Rb5Zr4F21 (P21): theory against experiment

Volume: calculated: DFT-r2SCAN 16.67 Å³/atom; r²SCAN+rVV10 16.14 Å³/atom | measured: 16.77 Å³/atom (diffraction)